Benchmark for tetragonal YBa2Cu3O6 (P4/mmm)

Lattice constant a: calculated: PBE 3.873 Å; r2SCAN 3.848 Å | expt.: 3.857 Å (tetragonal, nominal formula); 3.858 Å (tetragonal, 296 K, neutron powder diffraction); 3.857 Å (tetragonal, after catalytic use at low oxygen pressure, oxygen content estimated from cell, X-ray diffraction); 3.864 Å (oxygen-deficient perovskite, single crystal, 298 K, X-ray four-circle diffraction)
Volume: calculated: PBE 15.19 Å³/atom; r2SCAN 14.68 Å³/atom; MACE-MPA-0 (machine-learned potential) 15.42 Å³/atom; r2SCAN+rVV10 14.46 Å³/atom; PBEsol 14.39 Å³/atom; r2SCAN+U 14.69 Å³/atom | expt.: 14.75 Å³/atom (diffraction)